## CO2 (P42/mnm, No. 136), P = 4 GPa
DFT (LDA) results
remark: without LO-TO splitting
highest-frequency Γ mode without LO–TO splitting: 2447 cm^-1
expt.: CO2 (alpha-CO2 (cubic), Pa-3): highest zone-centre phonon = 2344 cm⁻¹ (film, 65 K, infrared transmission spectroscopy)

## MoWN4 (P-6m2)
PBE0 results
calculated Eg (direct): 1.964 eV

## ScRu2Sb2 (I4/mmm)
OFR2 results
density of states N(E) averaged over approximately EF ± 0.2 eV: 0.521 states/eV per atom

## Ag6CdIn (P4/mmm, No. 123)
WC results
density of states N(E) averaged over approximately EF ± 0.2 eV: 0.288 states/eV per atom